Computed values

With PBEsol+U, we obtain for AgSc (space group #221) (fixed LaAg cell) (remark: without LO-TO splitting) a highest-frequency Γ mode without LO–TO splitting of 60 1/cm. Calculations on AlAsInP (space group #156) with DFT-LDA (remark: without LO-TO splitting) yield a highest-frequency Γ mode without LO–TO splitting of 386 1/cm. With MACE-MPA-0 (machine-learned potential), we obtain for TaNb4As5 (space group C2/m) (remark: without LO-TO splitting) a highest-frequency Γ mode without LO–TO splitting of 227 1/cm. Calculations on Ge3Si (space group #186) (-2.4% isotropic strain within the (0001) plane) with MACE-MPA-0 (machine-learned potential) (remark: without LO-TO splitting) yield a highest-frequency Γ mode without LO–TO splitting of 362 1/cm. With PET-OMat-S (machine-learned potential), we obtain for lithium aluminum disulfide (space group #156) (-3% isotropic strain within the (0001) plane) (remark: without LO-TO splitting) a highest-frequency Γ mode without LO–TO splitting of 565 1/cm. With MACE-MPA-0 (machine-learned potential), we obtain for Ba2SrHf3O9 (space group P4/mmm) (remark: without LO-TO splitting) a highest-frequency Γ mode without LO–TO splitting of 785 1/cm. Calculations on HfGa (space group P-6m2) with DFT (PBE) (remark: without LO-TO splitting) yield a highest-frequency Γ mode without LO–TO splitting of 214 1/cm. With MACE-MPA-0 (machine-learned potential), we obtain for HfO7SiY2 (space group #8) (remark: without LO-TO splitting) a highest-frequency Γ mode without LO–TO splitting of 903 1/cm. Calculations on AlInO3 (space group #8) with MACE-MPA-0 (machine-learned potential) (remark: without LO-TO splitting) yield a highest-frequency Γ mode without LO–TO splitting of 690 1/cm. With r2SCAN meta-GGA, we obtain for B2 LuIr (space group Pm-3m) (remark: without LO-TO splitting) a highest-frequency Γ mode without LO–TO splitting of 138 1/cm. With DFT (PBE), we obtain for 3R-copper indium oxide (uniaxial strain ∥ [0001]: -3%, transverse dimensions constant) (remark: without LO-TO splitting) a highest-frequency Γ mode without LO–TO splitting of 676 1/cm. As measured, unstrained CuInO2 (3-layer polytype, R-3m) has a highest zone-centre phonon of 678 cm⁻¹ (powder, Raman). With DFT (PBE), we obtain for HfO8Si2Sn (space group #71) (remark: without LO-TO splitting) a highest-frequency Γ mode without LO–TO splitting of 839 1/cm. Calculations on HfGeSi2O8 (space group I-4m2) with SevenNet-l3i5 (machine-learned potential) (remark: without LO-TO splitting) yield a highest-frequency Γ mode without LO–TO splitting of 1045 1/cm. Calculations on SSeZr (space group #164) with PBE+D3(BJ) (remark: without LO-TO splitting) yield a highest-frequency Γ mode without LO–TO splitting of 326 1/cm. Calculations on PbSi2 (space group I-4m2) with MACE-MPA-0 (machine-learned potential) (remark: without LO-TO splitting) yield a highest-frequency Γ mode without LO–TO splitting of 373 1/cm. With DFT (PBEsol), we obtain for rock-salt ZrN (space group Fm-3m) (-0.8% uniaxial strain along [110]) (remark: without LO-TO splitting) a highest-frequency Γ mode without LO–TO splitting of 507 1/cm.